Calculated properties

- RbCo$_5$In$_6$ [#191]: DFT (r2SCAN) largest local moment 2.08 μB, saturation magnetic polarisation J$_s$ 0.40 T, spin polarization ratio at the Fermi energy (absolute value) 16 %, energy gain of the FM state over the most stable alternative spin configuration 9 meV per magnetic atom
- Na$_3$Fe$_5$O$_8$ [#81]: DFT (r2SCAN) largest local moment 3.53 μB, saturation magnetic polarisation J$_s$ 0.17 T, energy gain of the FM state over the most stable alternative spin configuration -287 meV per magnetic atom
- tetragonal dimanganese boride: DFT (r2SCAN) largest local moment 2.13 μB, spin polarization ratio at the Fermi energy (absolute value) 0.0 %
- Mg2FeIr5B2 [P4/mbm]: DFT (r2SCAN) largest local moment 3.26 μB, saturation magnetic polarisation J$_s$ 0.00 T, spin polarization ratio at the Fermi energy (absolute value) 0.0 %, energy gain of the FM state over the most stable alternative spin configuration -26 meV per magnetic atom
- Bi2CoTcO6 [P21/c]: DFT (r2SCAN) largest local moment 2.50 μB, saturation magnetic polarisation J$_s$ 0.00 T, energy gain of the FM state over the most stable alternative spin configuration -47 meV per magnetic atom
- double perovskite Ba$_2$FeWO$_6$ [#225]: DFT (r2SCAN) largest local moment 3.63 μB, saturation magnetic polarisation J$_s$ 0.35 T, spin polarization ratio at the Fermi energy (absolute value) 100 %, energy gain of the FM state over the most stable alternative spin configuration 30 meV per magnetic atom; vs experimental value: Ba2FeWO6 (I4/m): ordered moment 3.49 μB (for Fe, 10 K, neutron powder diffraction)
- Li$_2$NpSe$_3$ [#65]: DFT (r2SCAN) largest local moment 3.04 μB, saturation magnetic polarisation J$_s$ 0.00 T
- Nb$_3$Mn$_8$Al$_5$ [#139]: DFT (r2SCAN) largest local moment 3.32 μB, saturation magnetic polarisation J$_s$ 1.09 T, spin polarization ratio at the Fermi energy (absolute value) 13 %, energy gain of the FM state over the most stable alternative spin configuration 88 meV per magnetic atom
- CaCu$_3$Ni$_4$O$_{12}$ [#204]: DFT (r2SCAN) largest local moment 0.75 μB, saturation magnetic polarisation J$_s$ 0.19 T, spin polarization ratio at the Fermi energy (absolute value) 100 %, energy gain of the FM state over the most stable alternative spin configuration 106.1 meV per magnetic atom
- Li4Cu2NiO5 [Pmmm]: DFT (r2SCAN) largest local moment 0.57 μB, saturation magnetic polarisation J$_s$ 0.00 T, energy gain of the FM state over the most stable alternative spin configuration -137 meV per magnetic atom
- Rb$_2$Fe$_5$O$_9$ [#164]: r2SCAN+U largest local moment 3.83 μB, saturation magnetic polarisation J$_s$ 0.00 T, spin polarization ratio at the Fermi energy (absolute value) 0.0 %, energy gain of the FM state over the most stable alternative spin configuration -205 meV per magnetic atom
- Sc$_2$InGa [#123]: DFT (r2SCAN) largest local moment 0.29 μB, saturation magnetic polarisation J$_s$ 0.00 T, spin polarization ratio at the Fermi energy (absolute value) 0.0 %, energy gain of the FM state over the most stable alternative spin configuration -5 meV per magnetic atom
- NaMn$_3$O$_4$ [#7]: DFT (r2SCAN) (remark: the magnetic order is undecided) largest local moment 3.79 μB, saturation magnetic polarisation J$_s$ 0.45 T, energy gain of the FM state over the most stable alternative spin configuration -102 meV per magnetic atom
- EuSO4 [F-43m]: DFT (r2SCAN) largest local moment 6.91 μB, saturation magnetic polarisation J$_s$ 0.91 T, energy gain of the FM state over the most stable alternative spin configuration 1 meV per magnetic atom
- MnPd3N [Pm-3m]: DFT (r2SCAN) (remark: the magnetic order is undecided) largest local moment 4.52 μB, saturation magnetic polarisation J$_s$ 0.00 T, spin polarization ratio at the Fermi energy (absolute value) 0.0 %, energy gain of the FM state over the most stable alternative spin configuration -2 meV per magnetic atom
- strontium cobaltate [#136]: r2SCAN+U largest local moment 2.41 μB, saturation magnetic polarisation J$_s$ 0.64 T, spin polarization ratio at the Fermi energy (absolute value) 47 %, energy gain of the FM state over the most stable alternative spin configuration 18 meV per magnetic atom; vs experimental value: SrCoO3 (cubic perovskite, Pm-3m): ordered moment 2.1 μB (polycrystal, for Co, electrochemical synthesis), saturation moment per atom 0.5 μB